Calculated properties

Formula & Symmetry & observed & Functional & Result \\
\hline
potassium palladium selenide (K$_2$PdSe$_{10}$) & #55 & - & PBE+D3 & length of lattice vector a 8.183 Å; unit-cell edge length b 16.247 Å; lattice constant c 10.988 Å \\
thallium mercury chloride (TlHgCl$_3$) & #62 & a = 9.16, b = 4.355, c = 14.04 Å (powder X-ray diffraction, on the paper's own axes) & PBE0 & length of lattice vector a 9.830 Å; unit-cell edge length b 4.485 Å; lattice constant c 14.253 Å \\
SnNb2O6 & C2/c & SnNb2O6 (C2/c): a = 17.12 Å (film, 20 nm, X-ray diffraction, on the paper's own axes) & revPBE+D3 & length of lattice vector a 17.142 Å; unit-cell edge length b 4.895 Å; lattice constant c 5.592 Å; interaxial angle β 91.07 deg \\
MnPSe3 & R-3 & a = 6.38, c = 20.023 Å (295 K, powder X-ray diffraction) & SCAN & length of lattice vector a 6.369 Å; lattice constant c 20.696 Å \\